First-principles data

Within r2SCAN+D3(BJ), C4H10N2O4 (Pccn) (+1% biaxial strain in the (010) plane) is found to have a mean electron effective mass of 2.94 electron masses.
manganese mononitride (I4/mmm) was studied in LDA, where its density of states within about 0.4 eV of the Fermi level equals 0.777 states/eV per atom, its largest spin moment on one atom equals 2.342 μB, its magnetocrystalline anisotropy (positive for an easy axis) equals 0.079 meV/atom, its magnetocrystalline anisotropy per volume (positive for an easy axis) equals 1.573 MJ/m³ and its orbital moment of the most magnetic element equals -0.002 μB. Experimentally, MnN (theta-MnN, tetragonally distorted NaCl type, I4/mmm) has an ordered moment of 3.3 μB (for Mn, 300 K, neutron powder diffraction).